DFT results

- YScAgCu (P4mm), palladium dopant on a copper site (Pd_Cu), 1 out of 8: r²SCAN+SOC average DOS within approximately ±0.4 eV of the Fermi level 0.715 states/eV per atom
- Ni7Cu5 (Pmm2): r2SCAN meta-GGA average DOS within approximately ±0.4 eV of the Fermi level 0.887 states/eV per atom, spin polarization P close to the Fermi level -60.96 %, maximum local spin moment 0.665 μ_B
- Au4Zn3In (Pmma), aluminum dopant on an indium site (Al_In), 1 out of 4: HSE06 hybrid DFT average DOS within approximately ±0.4 eV of the Fermi level 0.210 states/eV per atom
- Mg2Pd8Zn (Cmmm), cadmium dopant on a magnesium site (Cd_Mg), 1 out of 6: r²SCAN+SOC average DOS within approximately ±0.4 eV of the Fermi level 0.701 states/eV per atom
- HfPtNiZn (I-4m2): rVV10 average DOS within approximately ±0.4 eV of the Fermi level 0.502 states/eV per atom
- Ti4AuGaC2 (P-6m2), germanium dopant on a gallium site (Ge_Ga), 1 out of 4: r²SCAN+rVV10 average DOS within approximately ±0.4 eV of the Fermi level 0.524 states/eV per atom
- Nb4Si3 (I4/mmm): r2SCAN meta-GGA average DOS within approximately ±0.4 eV of the Fermi level 0.507 states/eV per atom
- post-perovskite CaIrO$_{3}$, substitutional bismuth impurity at the iridium site, 1 of 6 replaced: r2SCAN meta-GGA average DOS within approximately ±0.4 eV of the Fermi level 0.433 states/eV per atom
- TaMoAs2 (P-3m1), niobium dopant on a molybdenum site (Nb_Mo), 1 out of 9: r²SCAN+SOC average DOS within approximately ±0.4 eV of the Fermi level 0.423 states/eV per atom
- 1T-silicon ditelluride, ruthenium dopant on a silicon site (Ru_Si), 1 out of 9: OFR2 average DOS within approximately ±0.4 eV of the Fermi level 0.529 states/eV per atom
- Zr3W3N4 (C2): DFT-LDA average DOS within approximately ±0.4 eV of the Fermi level 0.465 states/eV per atom
- BaFe2Al9 (P6/mmm), manganese dopant on an iron site (Mn_Fe), 1 out of 4: DFT-LDA average DOS within approximately ±0.4 eV of the Fermi level 0.623 states/eV per atom, total spin magnetic moment of the cell 0.000 μ_B, maximum local spin moment 0.000 μ_B
- Sr2Pd4As3Sb (P-4m2), neutral strontium vacancy (V_Sr), 30 atoms/cell: DFT (PBEsol) average DOS within approximately ±0.4 eV of the Fermi level 0.526 states/eV per atom
- Y2HfN3 (I4/mmm), neutral Hf-on-Y antisite, 30-atom cell: DFT (PBEsol) average DOS within approximately ±0.4 eV of the Fermi level 0.194 states/eV per atom
- Mg4LaZn (Pmma), neutral magnesium vacancy (V_Mg) (next to 2 La, 8 Mg and 2 Zn), 24 atoms/cell: DFT (PBEsol) average DOS within approximately ±0.4 eV of the Fermi level 0.653 states/eV per atom
- aluminum diboride (P6/mmm), oxygen dopant on a boron site (O_B), 1 out of 36: DFT-LDA average DOS within approximately ±0.4 eV of the Fermi level 0.118 states/eV per atom
- LaAuGa2 (R-3m), germanium dopant on a gallium site (Ge_Ga), 1 out of 16: r2SCAN meta-GGA average DOS within approximately ±0.4 eV of the Fermi level 0.420 states/eV per atom
- C15 ScIr2 (Fd-3m), neutral Ir vacancy, 24-atom cell: r2SCAN meta-GGA average DOS within approximately ±0.4 eV of the Fermi level 0.749 states/eV per atom
- L12 TiPd3: DFT (PBEsol) average DOS within approximately ±0.4 eV of the Fermi level 0.865 states/eV per atom
- La2RuN3 (Immm): HSE06 hybrid DFT average DOS within approximately ±0.4 eV of the Fermi level 0.408 states/eV per atom
- Na2MnSnO4 (P2/m): DFT (PBEsol) average DOS within approximately ±0.4 eV of the Fermi level 0.152 states/eV per atom, spin polarization P close to the Fermi level 83.01 %, maximum local spin moment 4.210 μ_B
- Pt5ZnAl2 (Cmmm): MS-PBEl average DOS within approximately ±0.4 eV of the Fermi level 0.206 states/eV per atom
- V2Mo2Ge3Si5 (Amm2), tungsten dopant on a vanadium site (W_V) (next to 3 Ge and 7 Si), 1 out of 6: r2SCAN meta-GGA average DOS within approximately ±0.4 eV of the Fermi level 0.318 states/eV per atom
- L12-ordered Fe3Pt: r²SCAN+rVV10 average DOS within approximately ±0.4 eV of the Fermi level 0.848 states/eV per atom, spin polarization P close to the Fermi level -75.60 %, maximum local spin moment 3.094 μ_B [lab value: ordered moment 2.7 μB (for Fe)]
- Sr3Al2SnO9 (P-3m1), silicon dopant on an aluminum site (Si_Al), 25% Si doping: PBEsol+D3(BJ) (remark: doubtful: the average over energy may be far from the value at the Fermi level itself, and can even change the other way) average DOS within approximately ±0.4 eV of the Fermi level 0.473 states/eV per atom
- La3Rh9P2 (P-3m1): r²SCAN+SOC average DOS within approximately ±0.4 eV of the Fermi level 0.606 states/eV per atom
- Y2NiZn7 (P-4m2), neutral zinc self-interstitial (Zn_i), 30 atoms/cell: HSE06 hybrid DFT average DOS within approximately ±0.4 eV of the Fermi level 0.431 states/eV per atom
- Mg3Pd4Sb (R-3m), neutral magnesium vacancy (V_Mg) (8-fold site), 32 atoms/cell: r²SCAN+D3(BJ)-ATM average DOS within approximately ±0.4 eV of the Fermi level 0.313 states/eV per atom
- ZrIn2Ga (P4/mmm): HSE06 hybrid DFT average DOS within approximately ±0.4 eV of the Fermi level 0.349 states/eV per atom
- Sc2Rh5CuB2 (P4/mbm), nickel dopant on a copper site (Ni_Cu), 1 out of 4: DFT (PBEsol) average DOS within approximately ±0.4 eV of the Fermi level 0.551 states/eV per atom
- La2IrPt3Ga4 (C222), lead dopant on a gallium site (Pb_Ga) (site 2 of 3), 1 out of 12: r2SCAN meta-GGA average DOS within approximately ±0.4 eV of the Fermi level 0.505 states/eV per atom
- Ti3TaN (Pm-3m): GAM average DOS within approximately ±0.4 eV of the Fermi level 0.661 states/eV per atom